Computed values

Calculations on Mo3VS4Se4 (space group P3m1) (+1% biaxial strain in the (0001) plane) with PBE+D3(BJ) yield a net magnetic moment of 0.07 μB/atom.
Calculations on ZnSnO2 (space group #99) (keeping the CdSnO2 lattice) with PBE+D3 yield a hole mass (harmonic mean over directions) of 1.213 m_e.
With optB86b-vdW, we obtain for a two-dimensional crystal of Bi2Sc2SeTe5 a calculated smallest direct gap of 1.117 eV.
Calculations on B2 PdCu (space group #221) with EAM (force field) yield an elastic constant C11 of 126.6 GPa, an elastic constant C12 of 146.1 GPa and an elastic constant C44 of 80.21 GPa.
Calculations on Ga6PN5 (space group #157) (under biaxial strain of +1% in the (0001) plane) with DFT (PBEsol) yield a volume of 12.8 Å³/atom.
With GW (G₀W₀@PBE), we obtain for h-MgO (space group P63/mmc) (at 8 GPa) a calculated band gap of 6.14 eV. As measured, MgO (magnesia, Fm-3m) at ambient pressure has a band gap of 7.8 eV.
Calculations on Na3Ag3O2I2 (space group P-4m2) (-1% biaxial strain in the (001) plane) with MACE-MPA-0 (machine-learned potential) yield an energy relative to the unstrained cell of 0.727 meV/atom and a mean in-plane stress, positive in tension of -0.578 GPa.
With DFT (PBEsol), we obtain for PdTe2 (space group P-3m1) (at 1.5 GPa) a density of states within about 0.2 eV of the Fermi level of 0.492 states/eV per atom.
With DFT (PBEsol), we obtain for rutile WO2 (under biaxial strain of -0.8% in the (001) plane) a volume of 10.9 Å³/atom. When unstrained WO2 (P21/c) is measured, the volume is 11.09 Å³/atom (diffraction).
Calculations on ordered W0.75Mo0.25Se2 (space group #187) with r2SCAN+rVV10 (remark: doubtful) yield a mean electron effective mass of 0.57 m_e.
Calculations on HfZrS2Se2 (space group #164) (+2% strain applied along the [1-100] axis) with PBE+D3(BJ) yield a volume of 23.3 Å³/atom.
With DFT (PBE), we obtain for RuAl (space group #166) (remark: doubtful: it includes the strain energy of another functional's geometry) an energy relative to the P213 structure of 116.9 meV/atom.